Computed values

(110) zinc-blende GaN surface in F4̄3m, #216, 8.0 Å thick by PBE0@PBE → EA 3.72 eV [lab value: GaN (P63mc): electron affinity = 4.1 eV (n-type)]
(010) AlGaInP₃ surface in Imm2, #44, 6.0 Å thick by PBEsol → EA 4.94 eV
(112̄0) wurtzite SnC surface, 7.1-Å-thick slab passivated with hydrogen by PBEsol → EA 2.09 eV
(112̄0) ordered Ga₀.₅Al₀.₅N surface in P3m1, #156, 9.5 Å thick by PBE0@PBE → EA 2.88 eV
AlAs, (110) film, about 12 Å thick by rSCAN → EA 4.30 eV
ordered W₀.₅Mo₀.₅Te₂ in C2/m, #12, 2D sheet, 1 layer thick by HSE06@PBE → EA 3.26 eV
(010) PdSeS surface in Pca2₁, #29, 17.1 Å thick by HSEsol → EA 5.30 eV
(001) ordered Hf₀.₅Zr₀.₅O₂ surface in P2₁/c, #14, 10.7 Å thick by PBE → EA 2.94 eV
Al2TeSe in R3m, sheet, 2 layers by PBE+D3(BJ) (remark: doubtful) → EA 3.68 eV
InAlAsSb in R3m, (11-20) surface, 8.6 Å film by LDA → EA 4.28 eV
(101) Bi₂O₂Se surface in I4/mmm, #139, 11.1 Å thick by PBE+D3(BJ) → EA 3.27 eV
(112̄0) PdRb₂C₂ surface in P3̄m1, #164, 10.7 Å thick by PBEsol → EA 1.22 eV
(110) chalcopyrite CdGeAs₂ surface, 8.4 Å thick by PBE → EA 4.27 eV
(100) ferroelectric orthorhombic HfO₂ surface, 10.4 Å thick by PBEsol → EA 3.17 eV [lab value: HfO2 (phase not stated): electron affinity = 2.7 eV]
(110) cubic InP surface in F4̄3m, #216, 12.6 Å thick by PBE+D3(BJ) → EA 4.20 eV [lab value: electron affinity = 4.4 eV ((110) face, derived from the photoelectric threshold)]
Mg₄H₂O₅ in P3̄m1, #164, 2D sheet, 2L by PBE+D3(BJ) → EA 0.99 eV